First-principles data

triclinic InLi₂RbBr₄Cl₂ [P1̄] was studied in r²SCAN+D3(BJ)-ATM, where its average high-frequency dielectric constant equals 2.779 and its long-wavelength index of refraction (isotropic average) equals 1.667.
Within DFT (PBEsol), orthorhombic CuCoW [Imm2] is found to have a mean atomic volume of 12.2 Å^3/atom.
Within rev-vdW-DF2, tetragonal RuCaSr₂Se₆ [I4/m] is found to have a computed band gap of 0.00 eV.
Within DFT (PBEsol), monoclinic InTl₂KF₄ [Pm] (remark: without LO-TO splitting) is found to have a top zone-centre optical mode of 280 cm^-1.
trigonal BiVBaO₆ [P312] was studied in r²SCAN+D3(BJ), where its computed band gap equals 1.26 eV.
Within HSE12s, tetragonal ZnAuPd [I4mm] (remark: doubtful: it relaxed to a cell whose proportions differ from the given one's by over 8%) is found to have a lowest ω_opt(Γ) (< 0 if imaginary) of 101.1 cm^-1.
orthorhombic Al₆Os₃Ti₂Hf [Imm2] was studied in AM05, where its mean atomic volume equals 14.6 Å^3/atom.
AlMn₂B₂ MAB phase [Cmmm] (+2% biaxial strain in the (001) plane) was studied in MACE-MPA-0 (machine-learned potential), where its mean atomic volume equals 9.3 Å^3/atom. Measurements on unstrained AlMn2B2 (Cmmm) find a volume of 9.35 Å³/atom (diffraction).